Calculated properties

| Compound | Space group | Case | experiment | Method | Mean atomic volume [A^3/atom] |
|---|---|---|---|---|---|
| Zn2SiO4 | I4/mmm | - | Zn2SiO4 (R-3): volume = 12.46 Å³/atom (diffraction) | DFT (PBEsol) | 9 |
| Hg4P2BrCl | I-4 | - | - | MACE-MPA-0 (machine-learned potential) | 31 |
| Mg2Ag3PdAl4 | P1 | +0.8% uniaxial strain along [100] | - | PET-MAD-S 1.6 (machine-learned potential) | 17 |
| Ga6PAs5 | C2 | uniaxially strained by +1% along [100] | - | GFN1-xTB (tight binding) | 24 |
| PtTa | Pmma | - | - | PET-OMat-S (machine-learned potential) | 17 |
| Al4NiY2Si2 | I4/mmm | - | - | r2SCAN meta-GGA | 18 |
| MgGe2 | I4/mmm | - | - | r2SCAN meta-GGA | 19 |
| C8H5NiS5 | P21 | pressurized to 1.5 GPa | C8H5NiS5 (P21) at ambient pressure: volume = 14.36 Å³/atom (293 K, diffraction) | r²SCAN+rVV10 | 13 |
| Pd3Ni13 | P-6m2 | at 10 GPa | - | r2SCAN meta-GGA | 11 |
| GdBaGe2 | Cmcm | - | - | DFT (PBEsol) | 27 |
| ordered PbGe0.75Sn0.25 | Cmm2 | biaxial ε∥ = +3%, (100) plane | - | r2SCAN meta-GGA | 34 |
| WMoCa6O12 | R-3 | - | - | DFT (PBEsol) | 14 |